We ran GGA-PBEsol on the Ni-Cu-Al compound NiCu2Al [F-43m, #216] and found that its elastic constant C44 is 125.2 GPa, its Drude plasma energy (mean over directions) is 7.859 eV, its resistivity times mean free path, ρλ (mean over directions) is 6.664 10⁻¹⁶ Ω m² and its Poisson's ratio (Hill average) is 0.387.

When ordered Mg0.5Zn0.5Ag [Fm-3m, #225] is calculated with GGA-PBEsol, the elastic constant C44 is 61.09 GPa and the Poisson's ratio (Hill average) is 0.362.

When ordered AlP0.75As0.25 [P-4m2, #115] is calculated with PET-MAD-S 1.6 (machine-learned potential), the elastic constant C44 is 60.03 GPa, the Poisson's ratio (Hill average) is 0.250, the Vickers hardness (empirical estimate) is 6.905 GPa, the longitudinal speed of sound in a polycrystal is 7.111 km/s, the transverse speed of sound in a polycrystal is 4.106 km/s and the elastic Debye temperature is 491.1 K.

We ran PET-MAD-S 1.6 (machine-learned potential) on the lanthanum ruthenium carbide LaRuC [P4/nmm, #129] and found that its elastic constant C44 is 31.84 GPa, its Poisson's ratio (Hill average) is 0.288, its longitudinal speed of sound in a polycrystal is 4.720 km/s, its transverse speed of sound in a polycrystal is 2.577 km/s and its elastic Debye temperature is 319.1 K.

We ran GGA-PBEsol on rock-salt KCl [Fm-3m] (at 4 GPa) and found that its elastic constant C44 is 4.20 GPa and its Poisson's ratio (Hill average) is 0.348. In experiments on KCl (Fm-3m) at ambient pressure, the Poisson's ratio is 0.28 (298 K, adiabatic, Hill average of single-crystal elastic constants, ultrasonic). In experiments on KCl (cubic, Fm-3m) at ambient pressure, the C44 is 6.31 GPa (single crystal, 298 K).

When the potassium mercury arsenide KHgAs [P6_3/mmc, #194] is calculated with GGA-PBEsol, the elastic constant C44 is 11.36 GPa, the Poisson's ratio (Hill average) is 0.259, the longitudinal speed of sound in a polycrystal is 2.965 km/s, the transverse speed of sound in a polycrystal is 1.692 km/s and the elastic Debye temperature is 181.1 K.

We ran GGA-PBEsol on In3P2N [I-4m2] and found that its elastic constant C44 is 43.58 GPa, its Poisson's ratio (Hill average) is 0.316, its Vickers hardness (empirical estimate) is 5.179 GPa, its longitudinal speed of sound in a polycrystal is 4.873 km/s, its transverse speed of sound in a polycrystal is 2.527 km/s and its elastic Debye temperature is 302.1 K.

We ran PET-OMAD-S (machine-learned potential) on MoSiAs [P4/nmm, #129] and found that its elastic constant C44 is 85.68 GPa, its Poisson's ratio (Hill average) is 0.317, its longitudinal speed of sound in a polycrystal is 5.860 km/s, its transverse speed of sound in a polycrystal is 3.033 km/s and its elastic Debye temperature is 409.2 K.

We ran PET-OMAD-S (machine-learned potential) on wurtzite ZnSe [P6_3mc, #186] and found that its elastic constant C44 is 24.68 GPa, its Poisson's ratio (Hill average) is 0.303, its longitudinal speed of sound in a polycrystal is 4.383 km/s, its transverse speed of sound in a polycrystal is 2.328 km/s and its elastic Debye temperature is 274.9 K. As measured, ZnSe (F-43m) has a longitudinal speed of sound of 4.27 km/s (298 K), a transverse speed of sound of 2.46 km/s and a Debye temperature of 273 K (from elastic constants, from measured elastic constants). As measured, ZnSe (sphalerite, F-43m) has a Poisson's ratio of 0.28 (CVD material).

When α-MoB2 [P6/mmm] (at 10 GPa) is calculated with PET-OMAD-S (machine-learned potential), the elastic constant C44 is 186.4 GPa, the Poisson's ratio (Hill average) is 0.242, the longitudinal speed of sound in a polycrystal is 8.222 km/s, the transverse speed of sound in a polycrystal is 4.797 km/s and the elastic Debye temperature is 782.2 K. In experiments on MoB2 (phase not stated) at ambient pressure, the Debye temperature is 534 K (calorimetric, low temperature, acoustic modes only convention, low-temperature heat capacity).

We ran GGA-PBEsol on ordered Zn0.5Hg0.5Se [P3m1, #156] and found that its elastic constant C44 is 16.77 GPa, its Poisson's ratio (Hill average) is 0.349, its longitudinal speed of sound in a polycrystal is 3.424 km/s, its transverse speed of sound in a polycrystal is 1.650 km/s and its elastic Debye temperature is 187.4 K.

When sphalerite ZnTe (under 0.5 GPa pressure) is calculated with GGA-PBEsol, the elastic constant C44 is 32.50 GPa, the Poisson's ratio (Hill average) is 0.306, the longitudinal speed of sound in a polycrystal is 3.865 km/s, the transverse speed of sound in a polycrystal is 2.044 km/s and the elastic Debye temperature is 224.9 K. In experiments on ZnTe (F-43m) at ambient pressure, the Poisson's ratio is 0.3 (isotropic average of measured elastic constants) and the longitudinal speed of sound is 3.8 km/s (298 K). In experiments on ZnTe (cubic, F-43m) at ambient pressure, the C44 is 31.15 GPa (single crystal, 298 K, constant E) and the Debye temperature is 225 K (single crystal).

We ran MACE-MPA-0 (machine-learned potential) on the Ti-Ta-Mo compound TiTaMo2 [P4mm, #99] and found that its elastic constant C44 is 45.69 GPa, its Poisson's ratio (Hill average) is 0.358, its longitudinal speed of sound in a polycrystal is 5.299 km/s, its transverse speed of sound in a polycrystal is 2.495 km/s and its elastic Debye temperature is 327.9 K.

When rock-salt LaSe [Fm-3m, #225] is calculated with GGA-PBEsol, the elastic constant C44 is 16.29 GPa, the Poisson's ratio (Hill average) is 0.307, the longitudinal speed of sound in a polycrystal is 4.330 km/s, the transverse speed of sound in a polycrystal is 2.286 km/s and the elastic Debye temperature is 252.8 K. When LaSe (Fm-3m) is measured, the Debye temperature is 231 K (NaCl type, calorimetric, from specific heat at helium temperatures).

We ran SevenNet-0 (machine-learned potential) on ZrRuPtSi2 [I-4m2] and found that its elastic constant C44 is 4.81 GPa and its Poisson's ratio (Hill average) is 0.454.

When B2 CaPd is calculated with r²SCAN, the elastic constant C44 is 27.00 GPa, the Drude plasma energy (mean over directions) is 4.837 eV, the resistivity times mean free path, ρλ (mean over directions) is 16.93 10⁻¹⁶ Ω m², the Poisson's ratio (Hill average) is 0.341, the longitudinal speed of sound in a polycrystal is 3.991 km/s and the transverse speed of sound in a polycrystal is 1.960 km/s.